{"formula": "filled skutterudite LaRu4Sb12", "xc": "r2SCAN0", "average volume per atom [Å³/atom]": 23}
{"formula": "Cr2GaC (chromium gallium carbide)", "sg": "P63/mmc, No. 194", "expt.": "bulk modulus 188 GPa (powder, synchrotron XRD in a diamond anvil cell to 50 GPa)", "xc": "r2SCANh", "incompressibility [GPa]": 126}
{"formula": "full-Heusler Co2TiGa", "expt.": "saturation moment per atom 0.1875 μB", "xc": "HSE06", "remark": "in its own antiferromagnetic order", "magnetic moment [Bohr magnetons per atom]": 0.0}
{"formula": "NaBrO3 (sodium bromate)", "sg": "P213, No. 198", "expt.": "a = 6.707 Å (single crystal, 298.2 K, X-ray diffraction)", "xc": "vdW-DF3-opt2", "a-axis lattice constant [Å]": 6.658}
{"formula": "BiMn2O5", "sg": "Pbam", "expt.": "volume 11.59 Å³/atom (diffraction)", "xc": "HSEsol", "average volume per atom [Å³/atom]": 11}
{"formula": "calcite calcium carbonate", "expt.": "bulk modulus 73.3 GPa (calcite, 298 K)", "xc": "PBE0, Reuss's bound, as under hydrostatic pressure", "incompressibility [GPa]": 76}
{"formula": "Pt5Se4", "sg": "P21/c, No. 14", "case": "using the r²SCAN-relaxed structure", "xc": "RPA", "energy of cohesion [eV per atom]": 4.49}
{"formula": "Sb2O5", "sg": "C2/c", "expt.": "formation enthalpy -232 kcal/mol (298 K)", "xc": "r2SCAN", "formation energy from the elements [eV per atom]": -1.4}
{"formula": "α-manganous sulfate", "xc": "PBE+U", "remark": "in its own antiferromagnetic order", "magnetic moment [Bohr magnetons per atom]": 0.0}
{"formula": "BaMgF4 (barium magnesium tetrafluoride)", "sg": "Cmc21, No. 36", "expt.": "optical gap 9.5 eV (absorption onset from transmission and excitation spectra)", "xc": "optB86b-vdW", "calculated minimum direct band gap [eV]": 7.14}
{"formula": "rock-salt KCl", "sg": "Fm-3m", "expt.": "zone-centre TO phonon 141 cm⁻¹ (NaCl structure, 300 K, inelastic neutron scattering)", "xc": "MS2", "ωTO(Γ) [1/cm]": 141}
{"formula": "HfGeO4", "sg": "I41/a", "expt.": "volume 10.34 Å³/atom (diffraction)", "xc": "r2SCAN+rVV10", "average volume per atom [Å³/atom]": 10}
{"formula": "cubic potassium zinc trifluoride", "expt.": "bulk modulus 79.97 GPa (cubic perovskite, 295 K, adiabatic, from single-crystal elastic constants, ultrasonic pulse)", "xc": "BEEF-vdW", "incompressibility [GPa]": 65}
{"formula": "Cs2ZnGe3S8", "sg": "P21/c, No. 14", "xc": "vdW-DF-cx", "remark": "it relaxed far from the starting structure", "a-axis lattice constant [Å]": 7.243, "length of lattice vector b [Å]": 16.940, "unit-cell edge length c [Å]": 14.933, "unit cell parameter beta [deg]": 124.66}
{"formula": "monoclinic neodymium(III) phosphate", "expt.": "shear modulus 61 GPa (monazite), Young's modulus 157 GPa (monazite)", "xc": "B3LYP", "shear modulus (isotropic average) [GPa]": 56.9, "polycrystalline elastic modulus E [GPa]": 147, "Poisson's ratio (polycrystalline average)": 0.289, "elastic tensor component C11 [GPa]": 241, "elastic tensor component C12 [GPa]": 70.1, "elastic tensor component C13 [GPa]": 76.4}
{"formula": "La4FeSb2Se10", "sg": "Pbcm", "xc": "PBE0", "calculated Eg [eV]": 2.5}
{"formula": "Ba2BiInSe5", "sg": "Cmc21, No. 36", "case": "structure relaxed with r2SCAN+rVV10", "expt.": "band gap 1.4 eV", "xc": "HSE06", "calculated Eg [eV]": 1.8}
{"formula": "rocksalt zirconium(IV) carbide", "expt.": "formation enthalpy -201.1 kJ/mol, or -1.042 eV/atom (298 K)", "xc": "vdW-DF2", "formation energy from the elements [eV per atom]": -0.8}
{"formula": "gamma'-molybdenum monocarbide", "sg": "P63/mmc, No. 194", "xc": "rVV10", "average volume per atom [Å³/atom]": 11}
{"formula": "LaPd2As2", "sg": "I4/mmm", "expt.": "Debye temperature 261 K (ThCr2Si2 type, collapsed tetragonal, calorimetric)", "xc": "HSEsol", "T_Debye [K]": 302}
{"formula": "BiPS4 (bismuth tetrathiophosphate)", "sg": "Ibca, No. 73", "expt.": "a = 10.601, b = 11.112, c = 19.661 Å (diffraction, on the paper's own axes)", "xc": "HSE06", "a-axis lattice constant [Å]": 11.216, "length of lattice vector b [Å]": 10.700, "unit-cell edge length c [Å]": 20.108}
{"formula": "K2CuGa3Se6", "sg": "C2/c, No. 15", "xc": "BEEF-vdW", "a-axis lattice constant [Å]": 11.269, "length of lattice vector b [Å]": 11.303, "unit-cell edge length c [Å]": 21.265, "unit cell parameter beta [deg]": 97.69}
{"formula": "normal spinel magnesium aluminium oxide", "xc": "PBEsol, harmonic, on the crystal relaxed again in that", "highest zone-centre mode frequency (LO/TO splitting included) [1/cm]": 827}
{"formula": "otavite (cadmium(II) carbonate)", "sg": "R-3c, No. 167", "expt.": "a = 4.919, c = 16.289 Å (calcite structure, powder, 300 K, energy-dispersive XRD)", "xc": "r2SCAN0", "a-axis lattice constant [Å]": 4.910, "unit-cell edge length c [Å]": 16.274}